Computed values

W4CoCu (R-3m) by EAM (force field) (remark: doubtful: it relaxed to a cell whose proportions differ from the given one's by over 8%; without LO-TO splitting) → highest-frequency Γ mode without LO–TO splitting 260 1/cm
Sc2AlBiO6 (R3) by MACE-MPA-0 (machine-learned potential) (remark: without LO-TO splitting) → highest-frequency Γ mode without LO–TO splitting 623 1/cm
cubic zinc telluride by PBEsol (remark: without LO-TO splitting) → highest-frequency Γ mode without LO–TO splitting 182 1/cm [measured: highest zone-centre phonon = 177 cm⁻¹ (zinc blende, single crystal, 300 K, off-resonance Raman)]
WAg (Pm-3m) by rev-vdW-DF2 (remark: without LO-TO splitting) → highest-frequency Γ mode without LO–TO splitting 161 1/cm
CdSe (Fm-3m) by PET-OMat-S (machine-learned potential) (remark: without LO-TO splitting) → highest-frequency Γ mode without LO–TO splitting 79 1/cm [measured: CdSe (P63mc): zone-centre TO phonon = 5.13 THz]
GeSSe, 2D sheet, in-plane ε_xx = ε_yy = +1.5% by PBE (remark: without LO-TO splitting) → highest-frequency Γ mode without LO–TO splitting 354 1/cm
V6CuNi (Pm-3) by optB88-vdW (remark: without LO-TO splitting) → highest-frequency Γ mode without LO–TO splitting 318 1/cm
NiAl7 (I4/mmm) by PBEsol (remark: without LO-TO splitting) → highest-frequency Γ mode without LO–TO splitting 365 1/cm
KMgAs (P4/nmm), +3% biaxial strain parallel to (100), zero out-of-plane strain by PBE (remark: without LO-TO splitting) → highest-frequency Γ mode without LO–TO splitting 279 1/cm
titanium orthosilicate (I-4) by PBE+U (remark: without LO-TO splitting) → highest-frequency Γ mode without LO–TO splitting 989 1/cm
KMgYN2 (P-4m2), external pressure of 2 GPa by PBEsol (remark: without LO-TO splitting) → highest-frequency Γ mode without LO–TO splitting 527 1/cm
CdZn2O3 (Imm2), (001) plane strained biaxially by +1.5% by PBEsol (remark: without LO-TO splitting) → highest-frequency Γ mode without LO–TO splitting 522 1/cm